MnGaIrO6 (C2/c); r²SCAN+U; Ir-site V_zz: 9.45 ×10²¹ V/m²; η_Q(Ir): 0.92; magnitude of C_Q(Ir): 186 MHz; highest Ir NQR frequency: 105 MHz
CrIr2Zn2 (I4/mmm, tetragonal), iridium-193 Mössbauer spectra; r²SCAN; quadrupolar splitting for Ir: -0.25 mm/s; Ir-site V_zz: -1.60 ×10²¹ V/m²; η_Q(Ir): 0.10
BaCuFS (P4/nmm, tetragonal), r²SCAN-relaxed geometry; G0W0@PBE; calculated band-gap energy: 3.05 eV [observed: band gap 3.2 eV (optical measurement)]
CdClHO (P6_3mc, hexagonal); r²SCAN+rVV10; root-mean-square displacement of Cd along one axis at 0 K: 0.046 Å; root-mean-square displacement of O along one axis at 0 K: 0.062 Å; root-mean-square displacement of H along one axis at 0 K: 0.142 Å; root-mean-square displacement of Cl along one axis at 0 K: 0.059 Å